Hg<sub>2</sub>SeS (space group P-4m2, tetragonal) / DFT (LDA) / computed E<sub>g</sub> 0.00 eV
Cu<sub>3</sub>Pt (space group Pmm2, orthorhombic) / DFT-PBEsol / ΔE<sub>f</sub> -0.09 eV atom⁻¹; vs observed: Cu3Pt (Pm-3m): formation enthalpy = -43.19 kJ/mol (powder, direct synthesis calorimetry)
CuGaS<sub>2</sub> (copper gallium sulfide) (space group R-3m, rhombohedral) / DFT-HSE06 / average volume per atom 19.4 Å³/atom; vs observed: CuGaS2 (I-42d): volume = 18.75 Å³/atom (diffraction)
Sr5Mg3Ge4 (space group P-43m) / DFT-PBEsol (remark: doubtful) / ε<sub>∞</sub> (isotropic average) 14.83 / direction-averaged n(0) 3.850
CsRbH<sub>2</sub>Cl<sub>4</sub> (space group I422, tetragonal) / PET-OMat-S (machine-learned potential) / elastic constant C<sub>44</sub> 4.58 GPa / polycrystalline Poisson's ratio ν (Hill average) 0.295 / speed of sound (longitudinal, polycrystalline) 2.659 km s⁻¹ / isotropic aggregate V<sub>S</sub> 1.433 km s⁻¹ / θ<sub>D</sub>^el 153.3 K
IrRhPt<sub>10</sub> (space group C2/m, monoclinic), biaxially strained by +4.5% in the (001) plane, cell otherwise fixed / DFT-r2SCAN / average nearest-neighbour interatomic distance 2.810 Å / shortest Ir nearest-neighbour distance 2.799 Å / maximum first-shell Ir–neighbour separation r<sub>max</sub> 2.891 Å
GaAl<sub>3</sub>N<sub>4</sub> (space group P-4m2, tetragonal) / DFT-r2SCAN / computed E<sub>g</sub> 3.82 eV; vs observed: Al0.75Ga0.25N (alloy, wurtzite, P63mc): band gap = 5.25 eV (film, 300 K, deep-UV photoluminescence)
SrTa<sub>2</sub>S<sub>5</sub>O (space group Cm, monoclinic), uniaxial [001] strain of +2%, laterally clamped / DFT-PBEsol / min. optical phonon freq. at Γ (imag. as negative) -40.46 cm-1
GeC (germanium carbide) (space group P-6m2, hexagonal), -2% (0001) biaxial strain / DFT-HSE06 / computed E<sub>g</sub> 1.13 eV
ferroelectric LiNbO3 (space group R3c), +0.5% biaxial strain in the (0001) plane / PET-OMat-S+D3(BJ) (machine-learned potential) / E(ε) − E(0) 0.348 meV atom⁻¹ / average in-plane stress (tensile positive) 1.041 GPa
HfPd<sub>2</sub>Si<sub>2</sub> (space group I4/mmm, tetragonal) / DFT-PBEsol / min. optical phonon freq. at Γ (imag. as negative) 52.21 cm-1
D022 NbAl3 (space group I4/mmm), -0.5% uniaxial strain along [100] / revTPSS / average volume per atom 15.7 Å³/atom
Sn<sub>3</sub>GeS<sub>2</sub>Se<sub>6</sub> (space group P3m1, trigonal) / r2SCAN+D3(BJ) (remark: without LO-TO splitting) / maximum zone-center phonon frequency (no LO-TO splitting) 333 cm-1
Ta<sub>2</sub>NbN<sub>3</sub> (space group P-62c, hexagonal) / DFT-r2SCAN (remark: without LO-TO splitting) / maximum zone-center phonon frequency (no LO-TO splitting) 685 cm-1
Mn<sub>2</sub>FeCo<sub>3</sub>Si<sub>6</sub> (space group C2/m, monoclinic) / DFT (LDA) (remark: doubtful: it includes the strain energy of another functional's geometry) / ΔE<sub>f</sub> -0.62 eV atom⁻¹
Li<sub>2</sub>Ge (space group Cmcm, orthorhombic) / DFT (LDA) / average volume per atom 14.3 Å³/atom